First-principles data

HSE06 gives rutile-type osmium dioxide a volume of 11 Å³ per atom. In the lab, it shows a volume of 10.75 Å³/atom (diffraction). r2SCAN gives CuNiSe4 [P21/c] a volume of 19 Å³ per atom. r2SCAN gives CsCl-type ScRu a volume of 16 Å³ per atom. Measurements on ScRu (Pm-3m) find a volume of 16.43 Å³/atom (diffraction). r2SCAN predicts that SrGe2O5 [Pbam] has a volume of 12 Å³ per atom.